DFT results

Crystal, Symmetry, Case, Theory, Remark, Result, measured
orthorhombic zinc silicon nitride, -, -, PBEsol, -, reciprocal of the direction-averaged inverse hole effective mass 1.185 m_e, -
PZT 50/50, "Amm2, #38", -, r²SCAN0, doubtful: it includes the strain energy of another functional's geometry, energy difference ΔE with respect to the Pmm2 ordered configuration 6.560 meV atom⁻¹, -
ordered Ba0.75Sr0.25O, "Pm-3m, #221", -, PET-OMat-S (machine-learned potential), -, polycrystalline shear modulus in the Voigt-Reuss-Hill approximation 38.16 GPa; modulus of elasticity (Hill average) 96.76 GPa; elastic stiffness coefficient c11 124.3 GPa; elastic stiffness coefficient c12 42.05 GPa; elastic stiffness coefficient c44 36.32 GPa; Poisson's ratio (Voigt–Reuss–Hill average) 0.268, -
Hf3S4Se2, "P3m1, #156", -, vdW-DF-cx, doubtful: it includes the strain energy of another functional's geometry, "E_rel (reference: P-3m1 ordering, 17% unlike pairs) -3.325 meV atom⁻¹", -
Ni3Cu, "Pm-3m, #221", under 8 GPa pressure, LDA (VWN), -, calculated band gap 0.00 eV, -
Al3Ga2InN6, "Cm, #8", -2.4% (010) biaxial strain, PBE+D3, -, conduction-band effective mass 0.24 m_e, -
MoZrS3Te, "P3m1, #156", -, PBEsol, -, average DOS within approximately ±0.2 eV of the Fermi level 0.619 states/eV per atom, -
chalcopyrite CdSnAs2, I-42d, -, PBEsol, -, volume per atom 28.0 A^3/atom, -
CsCl-type MnPd, -, -, r2SCAN, not the ground state; doubtful, average electron speed at the Fermi level 5.436 10⁵ m/s, -
face-centered cubic gold, -, -, PBE, -, volume per atom 18.3 A^3/atom, volume = 16.96 Å³/atom (diffraction)
Nb2Zr2Si3Ge, "Pm, #6", -, optB88-vdW, doubtful: it includes the strain energy of another functional's geometry, formation energy per atom -0.33 eV atom⁻¹, -
Pb2SeTe, R-3m, -, PBE, -, ρ_calc 7.898 g/cm3; average nearest-neighbour interatomic distance 3.163 Å; cell parameter a 4.519 Å; lattice constant c 22.15 Å; average nearest-neighbor distance at the 6-coordinate Pb site 3.197 Å, -
NbTi4N5, "R-3m, #166", +1.5% [0001] uniaxial strain, LDA, -, cell parameter a 2.960 Å; lattice constant c 37.23 Å; ρ_calc 6.250 g/cm3; average nearest-neighbour interatomic distance 2.101 Å; min. Ti–1NN distance 2.084 Å; first-shell Ti bond distance (max.) 2.099 Å, -
marcasite-type FeSe2, Pnnm, -, revTPSS, -, calculated band gap 0.57 eV, band gap = 0.9 eV
NbRuSr2O6, "C2/m, #12", +1.6% (001) biaxial strain, PBEsol, -, cell parameter a 9.836 Å; cell length b 5.668 Å; lattice constant c 5.580 Å; ρ_calc 6.155 g/cm3; average nearest-neighbour interatomic distance 2.109 Å; min. Sr–1NN distance 2.603 Å, -
t-tellurium, -, "[1-100], [0001] shear strain component = +1.5%", PBE+D3(BJ), doubtful: the gap is so narrow that the bands may be crossed or inverted, calculated minimum direct band gap 0.024 eV, "unstrained Te (hexagonal, P3121): band gap = 0.33 eV"